First-principles data

* ordered CaSe0.5S0.5 [R-3m]: r2SCAN+rVV10 heat of formation -2.40 eV/atom
* ordered MgSe0.5S0.5 [P-4m2], interstitial Pd: r2SCAN, against HSE06's band edges donor transition level below the conduction band minimum 2.49 eV, depth ΔE of the deepest defect level from the closer of E_c and E_v 1.34 eV
* InN [F-43m], (111) slab: r2SCAN meta-GGA surface energy γ 2.16 J/m²
* LiRh3Zn4 [I4/mmm]: r2SCAN meta-GGA mass per unit volume 9.04 g/cm^3, signed distance to the hull of all other phases (positive above) 20 meV atom⁻¹, atomization energy per atom 3.44 eV/atom, electronic DOS g(E_F) 0.28 per eV per atom
* YSb15O24 [Pm]: r2SCAN meta-GGA (remark: or more) electron effective mass in the heaviest direction 50 m0
* BiCoC3O3 [I41/amd]: r2SCAN+rVV10 mean atomic volume 16.6 Å^3/atom; vs measured: volume 17.93 Å³/atom (diffraction)
* BaIBr [Pnma], (100) surface: r2SCAN+rVV10 surface energy γ 0.37 J/m²
* Ca3MgTe4 [Cmmm], (201) slab: HSE06, as a correction to r2SCAN (remark: about 0.5 eV more on a face of like energy) EA (HSE06) 2.71 eV, ionization energy of the lowest-energy surface (HSE06) 4.93 eV